DFT results

Compound	Symmetry	Theory	Volume [Å³ per atom]	measured
monoclinic NaCa7Ni15O20(PO6)(O2)7	Pm	r2SCAN+U	13.0	-
monoclinic Mg2CrV6O12	Cc	HSE06	10.7	-
tetragonal Nb4CoGa	P4/nbm	r2SCAN	16.4	-
hexagonal LiSr2SiCl	P63/mmc	r2SCAN+rVV10	26.8	-
monoclinic Mg3Co3(AsO4)4	P21/c	r2SCAN+U	12.1	-
monoclinic ZnMoO4	-	HSE06	11.0	ZnMoO4 (P-1): volume = 14.27 Å³/atom (diffraction)
orthorhombic PrNiSn2	Cmcm	r2SCAN	23.0	-
monoclinic CuMoO4	C2/c	r2SCAN+U	18.0	CuMoO4 (P-1): volume = 11.13 Å³/atom (diffraction)
tetragonal CsCo4Ge3	P4/mmm	r2SCAN+rVV10	18.8	-
tetragonal Hf2Pd2SnSb	P-4m2	r2SCAN+rVV10	20.9	-
monoclinic CsScTe2	C2/c	r2SCAN	44.7	-
(C2H6)(S12)	R-3m	r2SCAN+rVV10	19.1	-